Simulation summary

FeSi (space group Pm-3m) by SCAN => volume 10 Å³/atom
orthorhombic AsH2Li4PSr2 (space group Amm2, #38) by PET-OMAD-S (machine-learned potential) => volume 16 Å³/atom
orthorhombic CoFe4Mn2NiPd4 (space group Pmm2, #25) by PET-OMat-S (machine-learned potential) => volume 13 Å³/atom
monoclinic Sr2NbN3 (strontium niobium nitride) (space group C2/c, #15) by HSE06 => volume 18 Å³/atom
hexagonal Mg2RuIn intermetallic (space group P63/mmc, #194) by MACE-MPA-0 (machine-learned potential) => volume 20 Å³/atom
V6Mo5In (space group Immm) by SevenNet-l3i5 (machine-learned potential) => volume 15 Å³/atom
monoclinic C3GaGe3N (space group Pm, #6) by PET-OMAD-S (machine-learned potential) => volume 12 Å³/atom
orthorhombic Cs2KLi3O12Se3 (space group Imm2, #44) by r2SCAN => volume 19 Å³/atom
MgHgZn2TeSe3 (space group P1) by PBEsol => volume 26 Å³/atom
TiCr2MnO8 (space group Cm) by PET-OMat-S (machine-learned potential) => volume 12 Å³/atom
Y2NiGa (space group P4/mmm) by r2SCAN => volume 21 Å³/atom
orthorhombic Al2Ba3GeSi (space group Imm2, #44) by PET-MAD-S 1.6 (machine-learned potential) => volume 32 Å³/atom
triclinic CsInBr3 (cesium indium bromide) (space group P-1, #2) by r2SCAN => volume 44 Å³/atom
orthorhombic Ni5Ag3 intermetallic (space group Fmmm, #69) by EAM (force field) => volume 14 Å³/atom
rhombohedral As3Cl3SSe2 (space group R3, #146) by r2SCAN+D3(BJ) => volume 23 Å³/atom
hexagonal BaAgBi intermetallic (space group P-6m2, #187) by r2SCAN => volume 34 Å³/atom; vs observed: BaAgBi (P63/mmc): volume = 32.39 Å³/atom (diffraction)
orthorhombic ScVSb (scandium vanadium antimonide) (space group Pnma, #62) by PBEsol => volume 19 Å³/atom
monoclinic Ca2CdMgP4Sr2 (space group Cm, #8) by r2SCAN => volume 25 Å³/atom
cubic Rb2MnI6 (rubidium manganese iodide) (space group Fm-3m, #225) by AM05+U => volume 40 Å³/atom
monoclinic Pt8Ag3PdGe4 (platinum silver palladium germanide) (space group Cm, #8) by r2SCAN => volume 16 Å³/atom
tetragonal IrCoAl2 intermetallic (space group P4/mmm, #123) by SevenNet-0 (machine-learned potential) => volume 13 Å³/atom
MnBe5Te6 (space group Cm) by HSE06 => volume 24 Å³/atom
Cd2STe (space group R3m) by Stillinger-Weber (force field) => volume 29 Å³/atom
tetragonal Nb4VIr5 intermetallic (space group P4/mmm, #123) by r2SCAN+SOC => volume 15 Å³/atom
orthorhombic Mo2Ru5Cu intermetallic (space group Amm2, #38) by HSE06 => volume 14 Å³/atom
orthorhombic CsRbCdPb intermetallic (space group Ama2, #40) by HSE06 => volume 47 Å³/atom
monoclinic AuAg6In2 intermetallic (space group C2/m, #12) by LDA => volume 17 Å³/atom
orthorhombic Ni2Cu2In3 intermetallic (space group Fmm2, #42) by r2SCAN => volume 15 Å³/atom
chalcopyrite-type P2SiZn by HSE06 => volume 19 Å³/atom
hexagonal Ta4Cu3 intermetallic (space group P6/mmm, #191) by r2SCAN => volume 15 Å³/atom
InGa2Al3Sb6 (space group R3) by PET-OMAD-S+D3(BJ) (machine-learned potential) => volume 29 Å³/atom
CoNi2Ir (space group P4/mmm) by PBEsol => volume 11 Å³/atom